Simulation summary

When CoFe [Pm-3m] (-1% uniaxial strain along [111]) is calculated with PET-OMat-S (machine-learned potential), the E(ε) − E(0) is 1.104 meV/atom and the axial stress under uniaxial loading (tensile positive) is -3.126 GPa.
We ran SevenNet-l3i5 (machine-learned potential) on Pd5La [P6/mmm, hexagonal] and found that its cell volume per atom is 19 Å3/atom. In the lab, it shows a volume of 17.97 Å³/atom (diffraction).
When SnTiCa2O6 [P4/mmm, tetragonal] is calculated with mBJ, the calculated E_g^dir is 3.556 eV.
We ran DFT-LDA on Ge5STe4 [Cm] and found that its directionally averaged hole effective mass (harmonic mean) is 0.337 m_0.
We ran DFT (r2SCAN) on gallium(II) sulfide (GaS) [P6_3/mmc, hexagonal] (started as NiAs type) and found that its DOS near E_F (about ±0.2 eV) is 0.283 states/eV per atom and its mean Fermi speed is 7.971 10⁵ m/s.
When Sb4Al2P3As3 [P3m1, trigonal] (at 4 GPa) is calculated with PBE+D3(BJ), the cell volume per atom is 25 Å3/atom.
We ran DFT (PBEsol) on Al5ScN6 [C2/m, monoclinic] (+1% uniaxial strain along [010]) and found that its cell volume per atom is 9 Å3/atom.
When AlGa5N6 [R3, rhombohedral] (-1% uniaxial strain along [0001]) is calculated with r2SCAN+D3(BJ), the electron effective mass is 0.22 m_0.